Simulation summary

[B3LYP] TlAg16Al8B7S32 [I-4]: formation energy = -0.6 eV/atom
[r2SCAN meta-GGA] Ca5Pd2Sb [I4/mcm]: density = 3.98 g/cm³, energy above competing phases = 24 meV/atom, cohesive energy = 3.41 eV/atom, states at Fermi level = 0.46 per eV per atom
[r2SCAN meta-GGA] SmCo9Si2 [I4_1/amd]: volume = 12 Å³/atom [lab value: volume = 12.49 Å³/atom (diffraction)]
[r²SCAN+rVV10] Y2InSe [Cmcm], neutral indium-site vacancy, under indium-rich conditions: formation energy = 2.2 eV
[RPA, on RPBE's structures] CaRh3Ga2 (11-21) surface [P6/mmm], sites: 1: adsorption energy of H in the RPA = -0.61 eV
[r2SCAN meta-GGA] ZrRh [Cmcm]: volume = 18 Å³/atom [lab value: ZrRh (Pm-3m): volume = 17.24 Å³/atom (diffraction)]
[r²SCAN+D4] Ce2SiBr2 [R-3m]: volume = 33 Å³/atom
[RPBE] Ir6ZnAl5 (010) surface [Cmmm] (remark: on the IrAl side of (010), next to Ir): barrier to splitting gaseous CH4 in RPBE = 0.98 eV, transition-state energy for splitting CH4 in RPBE = 0.98 eV, energy of CH4's fragments side by side in RPBE = 0.58 eV
[r2SCAN meta-GGA] ordered TiGe0.25Si0.75 [P2_1/m], fluorine interstitial: binding energy of one added F atom = 0.77 eV, volume that one added F atom takes up = 10.6 Å³, change of the cell's net moment with one F atom added = 0.00 μB
[r2SCAN meta-GGA] Rb2Pd3Se4 [Fddd]: bulk modulus = 22 GPa
[HSE06 hybrid DFT] N2SeS2O2 [C2/c]: theoretical least direct gap = 2.36 eV, theoretical band gap with spin-orbit coupling = 2.32 eV
[r2SCAN meta-GGA] SnIrSe [Pbca]: volume = 20 Å³/atom
[r2SCAN meta-GGA] SrCd2P2 [P-3m1]: bulk modulus = 59 GPa
[r²SCAN+rVV10] Mg2FeIr5B2 [P4/mbm]: volume = 13 Å³/atom
[r²SCAN+rVV10] ZnAl2GeN4 [Pmn2_1]: density = 4.76 g/cm³, energy above competing phases = -3 meV/atom, cohesive energy = 5.09 eV/atom
[DFT (PBEsol)] NaB6 [Pm-3m], (110) surface: surface energy = 1.8 J/m2
[the study of doping limits (r²SCAN, against HSE06's band edges)] HgIn2O4 [Fd-3m]: n-type doping limit below the conduction-band bottom = -1.50 eV, p-type doping limit above the valence-band top = 1.93 eV
[r²SCAN+rVV10] ordered BeGeAs0.5P1.5 (11-1) surface [C2] (remark: about 0.3 eV less on a face of like energy): semilocal electron affinity = 4.43 eV, semilocal ionisation energy = 5.42 eV
[r2SCAN meta-GGA] Co8Al [I4/mmm]: largest atomic moment = 1.84 μB, magnetisation = 1.61 T, size of the spin polarisation at Fermi level = 50 %, lead of parallel spins over the best other order = 191 meV per magnetic atom
[r2SCAN meta-GGA] La4GeTe3 [Cmmm]: bulk modulus = 56 GPa
[the study of a defect (r²SCAN, against HSE06's band edges)] Ga3AlP4 [I-42m], Mg on Ga's site: defect's formation energy in mid-gap, under the growth that favours it = 0.49 eV
[a hydrogen-like model (on r²SCAN's band mass)] MgHfN2 [I4_1/amd], substitutional scandium on the hafnium site (remark: a hydrogen-like estimate): defect's acceptor level, above the valence-band top = 0.00 eV, defect's deepest level, from the nearer band edge = 0.00 eV
[r2SCAN meta-GGA] Zr4MoC5 [R-3m], bromine interstitial (remark: with one C atom pushed out of its site): volume that one added Br atom takes up = 35.2 Å³
[r2SCAN meta-GGA] Ba4Cr2WMoO12 [R-3m]: bulk modulus = 164 GPa